Computed values

AuCuIn₈Mn₂ in P422 was studied in DFT (PBE), where its lattice constant a equals 6.773 Å, its lattice constant c equals 5.592 Å, its density equals 8.344 g/cm³, its mean distance to the nearest neighbour equals 2.823 Å, its shortest distance from Mn to its first shell of neighbours equals 2.796 Å and its longest distance from Mn to its first shell of neighbours equals 2.922 Å.
TiTaC2 in P4/mmm was studied in DFT-LDA, where its density of states within about 0.2 eV of the Fermi level equals 0.306 states/eV per atom and its mean Fermi velocity equals 6.677 10⁵ m/s.
Within DFT (PBEsol), Ge₃N₈Si₃ in C2 (uniaxially strained by -1.5% along [001]) (remark: doubtful) is found to have a hole mass (harmonic mean over directions) of 1.337 m_e.
Within DFT-LDA, CrGe₃La in P6₃/mmc (in the ferromagnetic phase) is found to have a net moment of 0.25 μB per atom. As measured, CrGe3La (hexagonal, P63/mmc) has a saturation moment per atom of 0.24 μB (magnetization).
Within LAK, As₂GeSn in I4̄2d (remark: doubtful: it includes the strain energy of another functional's geometry) is found to have an energy of formation of 0.29 eV per atom.
Within DFT (PBEsol), rhabdophane-type cerium phosphate is found to have a largest spin moment on one atom of 0.978 μB.
Within PET-MAD-S 1.6+D3(BJ) (machine-learned potential), AlBNP in P3m1 is found to have a bulk modulus of 164 GPa.
O₆Pb₃Se in Cmcm (lattice fixed to that of Pb₃SO₆) was studied in HSE06@PBE, where its calculated smallest direct gap equals 2.963 eV.
Co₂MoTa₄W in P4/mmm (+0.75% biaxial strain parallel to (110)) was studied in DFT (PBE), where its volume equals 15.9 Å³ per atom.
Within WC, FeMn in P4/mmm (under uniaxial strain of +2.4% in the [001] direction, other dimensions fixed) (remark: doubtful) is found to have a density of states within about 0.2 eV of the Fermi level of 1.503 states/eV per atom and a mean Fermi velocity of 3.223 10⁵ m/s.
A two-dimensional (2D) nanosheet of BiSbSe₂Te was studied in HSE03, where its calculated band gap equals 1.18 eV.
Within DFT-LDA, BeAl in Pm-3m is found to have a density of 2.521 g/cm³, a mean distance to the nearest neighbour of 2.488 Å, a lattice constant a of 2.873 Å and a shortest distance from Al to another atom of 2.488 Å.
WCu in P4/nmm (+1.6% biaxial strain in the (100) plane, other dimensions held) was studied in DFT (PBEsol), where its mean distance to the nearest neighbour equals 2.589 Å, its shortest distance from W to its first shell of neighbours equals 2.638 Å and its longest distance from W to its first shell of neighbours equals 3.228 Å.
Within DFT (PBE), Br₂HfP₂Sn in Pm is found to have a density of states within about 0.2 eV of the Fermi level of 0.308 states/eV per atom.
AsIn₃PSb in Pm was studied in MACE-MPA-0 (machine-learned potential) (remark: without LO-TO splitting), where its top optical phonon equals 290 cm⁻¹.
Within RPBE, Cl₃La₂Mn₂N₃ in P6̄m2 (remark: doubtful: it includes the strain energy of another functional's geometry) is found to have an energy of formation of -0.95 eV per atom.
ScIn2GaO6 in R3 was studied in DFT (PBE), where its volume equals 12.1 Å³ per atom.
Within MS2, CsCl-type LaMg (remark: doubtful: it includes the strain energy of another functional's geometry) is found to have an energy of formation of -0.13 eV per atom. Experiment gives it a formation enthalpy of -24.3 kJ/mol (β-brass type, 292 K).
Within DFT (PBEsol), Cu₂InO₄Sc in C2/m (uniaxially strained by -0.75% along [001]) is found to have a mean electron mass of 0.50 electron masses.
Within DFT (r2SCAN), B₄Co₂FeNi in Amm2 (uniaxially strained by +2.4% along [001]) is found to have a net moment of 0.10 μB per atom.
hcp Pt in P63/mmc was studied in DFT (PBE), where its density equals 20.59 g/cm³, its mean distance to the nearest neighbour equals 2.761 Å, its lattice constant a equals 2.761 Å, its lattice constant c equals 4.765 Å and its shortest distance from Pt to another atom equals 2.761 Å. Measurements on Pt (fc cubic, Fm-3m) find a density of 21.5 g/cm³ (293 K).
AuIn₃Ni₂ in Cccm (at a pressure of 7.5 GPa) was studied in SevenNet-l3i5 (machine-learned potential), where its volume equals 18.3 Å³ per atom.
Within DFT (PBE), Al2HfZrSi2 in P-3m1 is found to have a density of states within about 0.2 eV of the Fermi level of 0.753 states/eV per atom.
Within DFT (PBE), Ruddlesden-Popper O₄Sr₂Zr is found to have a volume of 15.7 Å³ per atom.
Within PET-MAD-S 1.6 (machine-learned potential), Cu6SnMoS8 in Pm (-0.5% biaxial strain in the (001) plane) is found to have a volume of 18.7 Å³ per atom.
Within PET-OMat-S (machine-learned potential), GeNi₃Pt₃Si₂ in P6̄ is found to have a bulk modulus of 191 GPa.
anatase TiO2 in I41/amd (-0.75% uniaxial strain along [001]) was studied in GFN1-xTB (tight binding) (remark: without LO-TO splitting), where its top optical phonon equals 534 cm⁻¹. In the lab, unstrained TiO2 (anatase, I41/amd) shows a highest zone-centre phonon of 639 cm⁻¹ (powder, Raman).
Ge₂LaNi₂ in I4/mmm was studied in DFT (PBEsol), where its density of states within about 0.2 eV of the Fermi level equals 0.786 states/eV per atom.
GeMg₂O₆Si in Cc was studied in DFT (r2SCAN), where its mean electron mass equals 0.46 electron masses.
Ge₄SSe₂Te in Pm was studied in MS2, where its calculated band gap equals 0.61 eV.
hcp Ag in P63/mmc was studied in DFT (PBE), where its bulk modulus equals 92 GPa. Experiment gives Ag (Fm-3m) a bulk modulus of 105 GPa.
Within AM05, CaB6 in Pm-3m is found to have a bulk modulus of 152 GPa. Measurements on CaB6 (Pm-3m) find a bulk modulus of 170 GPa (powder, synchrotron XRD in a diamond anvil cell at room temperature).